DFT results

According to Vashishta (force field), alpha-cristobalite silica (P43212) (+2% uniaxial strain along [110]) has an energy relative to the unstrained cell of 0.860 meV/atom and a uniaxial stress, positive in tension of 1.011 GPa.
In the lab, NaI (Fm-3m) shows a volume of 33.90 Å³/atom (diffraction). According to PW91, rock-salt sodium iodide has a volume of 35 Å³ per atom.
According to DFT (PBEsol), Pb2SO5 (C2/m) (remark: without LO-TO splitting) has a highest zone-center phonon of 1067 cm⁻¹.
When TaNb (alloy, Im-3m) is measured, the Debye temperature is 260 K (calorimetric, low-temperature specific heat). According to PET-OMat-S (machine-learned potential), the Ta-Nb compound TaNb (Cmmm) has a shear modulus (Hill average) of 22.40 GPa, a Young's modulus (Hill average) of 64.47 GPa, a Poisson's ratio (Hill average) of 0.439, a longitudinal speed of sound in a polycrystal of 4.068 km/s, a transverse speed of sound in a polycrystal of 1.343 km/s and an elastic Debye temperature of 172.6 K.
At the GFN1-xTB (tight binding) level, CoNiSi2 (Pmn21) (+2% biaxial strain in the (100) plane) shows an energy relative to the unstrained cell of 4.955 meV/atom and a mean in-plane stress, positive in tension of 3.137 GPa.
At the DFT (PBE) level, GeSn2Te3 (P-3m1) (+0.8% uniaxial strain along [1-100]) shows a volume of 31 Å³ per atom.
According to rev-vdW-DF2, Se2Ta3Te6W (P3m1) has a volume of 26 Å³ per atom.
According to DFT (LDA), MgCdPI (P3m1) has a formation energy of -0.5 eV per atom.
According to PET-MAD-S 1.6 (machine-learned potential), Ga2AlSb3 (I-4m2) has a shear modulus (Hill average) of 27.48 GPa, a Young's modulus (Hill average) of 69.57 GPa, an elastic constant C11 of 91.85 GPa, an elastic constant C12 of 19.45 GPa, an elastic constant C13 of 37.34 GPa and an elastic constant C33 of 74.04 GPa.
At the DFT (PBE) level, MnP-type PtGe (Pnma) shows a density of states within about 0.2 eV of the Fermi level of 0.247 states/eV per atom.
According to PBE+U, CuCoMnF6 (copper cobalt manganese fluoride) (P-31c) has a formation energy of -2.4 eV per atom.
When B2CuO6Sr2 (P21/c) at ambient pressure is measured, the volume is 12.26 Å³/atom (diffraction). At the PET-OMat-S (machine-learned potential) level, B2CuO6Sr2 (R-3m) (at 12 GPa) shows a volume of 11 Å³ per atom.
In the lab, unstrained CaTiO3 (Pnma) shows a shear modulus of 106 GPa (ultrasonic interferometry). At the DFT (LDA) level, calcium titanate (CaTiO3) (Pm-3m) (on the lattice of PbTiO3) shows a shear modulus (Hill average) of 99.45 GPa, a Young's modulus (Hill average) of 245.8 GPa, an elastic constant C11 of 302.5 GPa, an elastic constant C12 of 81.26 GPa and an elastic constant C44 of 92.62 GPa.
According to DFT (PBEsol), In2GaAlO6 (indium gallium aluminum oxide) (P-6m2) (+1.2% biaxial strain in the (0001) plane) has a lattice constant a of 3.333 Å, a lattice constant c of 11.85 Å, a density of 6.151 g/cm³, a mean distance to the nearest neighbour of 1.967 Å, a shortest distance from In to its first shell of neighbours of 2.191 Å and a longest distance from In to its first shell of neighbours of 2.193 Å.
At the MS2 level, c-boron nitride (at 3 GPa) shows an electron effective mass of 0.37 electron masses.
At the DFT (r2SCAN) level, a 2D sheet of germanium disulfide (GeS2) (-1.5% uniaxial strain in its plane, at right angles to a shortest lattice vector) shows an electron affinity of 3.9 eV.
In experiments on unstrained SiC (3C, F-43m), the smallest direct gap is 6.0 eV (298 K). According to DFT (PBE), 21R-silicon carbide (+0.75% uniaxial strain along [1-100]) has a computed smallest direct gap of 2.927 eV.
According to DFT (PBE), the Fe-Rh-Pd compound FeRh2Pd (P4mm) has a magnetic moment of 0.7 μB per atom.
Experiment gives GaAlO3 (alloy, R-3c) a band gap of 6.45 eV (film, XPS energy-loss onset). According to PBE0@PBE, GaAlO3 (gallium aluminum oxide) (Cm) (+4.5% uniaxial strain along [100], other dimensions held) has a computed band gap of 5.1 eV.
At the MACE-MPA-0 (machine-learned potential) level, ZrTa2NbN4 (zirconium tantalum niobium nitride) (P2/m) shows a lowest optical phonon at the zone centre (negative if imaginary) of -141.6 cm⁻¹.
At the DFT (r2SCAN) level, HfZr2TiS8 (hafnium zirconium titanium sulfide) (P-4m2) shows an electron effective mass of 0.28 electron masses.
At the DFT (PBEsol) level, InGa5P6 (indium gallium phosphide) (P3m1) (+5.4% shear strain between [1-100] and [11-20]) shows an electron effective mass of 0.37 electron masses.
According to DFT (PBE), the Mn-Fe-Pt compound MnFe2Pt (P3m1) (on the lattice of MnFe2Co) (remark: doubtful) has a density of states within about 0.2 eV of the Fermi level of 1.002 states/eV per atom, a mean Fermi velocity of 3.488 10⁵ m/s, a Drude plasma energy (mean over directions) of 6.202 eV, a Drude plasma energy (in the basal plane) of 7.066 eV, a Drude plasma energy (along c) of 3.941 eV and a resistivity times mean free path, ρλ (mean over directions) of 5.688 10⁻¹⁶ Ω m².
According to DFT (r2SCAN), NiAgSn2Al2 (P-6m2) (remark: doubtful: it includes the strain energy of another functional's geometry) has a formation energy of 0.2 eV per atom.
At the DFT (PBE) level, the Mo-Ru compound MoRu11 (R32) (+0.5% uniaxial strain along [1-100]) shows a density of states within about 0.4 eV of the Fermi level of 0.904 states/eV per atom, an energy relative to the unstrained cell of 0.493 meV/atom and a uniaxial stress, positive in tension of 2.258 GPa.
At the DFT (LDA) level, Co3CdN (cobalt cadmium nitride) (Pm-3m) (spins ferromagnetic) shows a magnetic moment of 0.5 μB per atom.
At the rev-vdW-DF2 level, HfSn2S3Se3 (Cm) shows a computed band gap of 0.3 eV.
At the MACE-MPA-0 (machine-learned potential) level, B4Ge (R-3m) shows a lowest optical phonon at the zone centre (negative if imaginary) of -105.0 cm⁻¹.
According to DFT (LDA), Mo4S3Se4Te (Cm) has a hole mass (harmonic mean over directions) of 0.996 m_e.
At the DFT (PBEsol) level, T′-lanthanum cuprate (I4/mmm) (+3.6% uniaxial strain along [110]) (remark: doubtful) shows a mean transverse strain of -0.859 %.
In experiments on Sn (Fd-3m), the volume is 34.19 Å³/atom (diffraction). At the DFT (PBEsol) level, alpha-Sn (Fd-3m) shows a volume of 35 Å³ per atom.
According to DFT (PBEsol), sodium bismuth sulfide (NaBiS2) (I41/amd) (+2% biaxial strain in the (001) plane, other dimensions held) has a mean distance to the nearest neighbour of 2.813 Å, a shortest distance from Bi to its first shell of neighbours of 2.794 Å and a longest distance from Bi to its first shell of neighbours of 2.869 Å.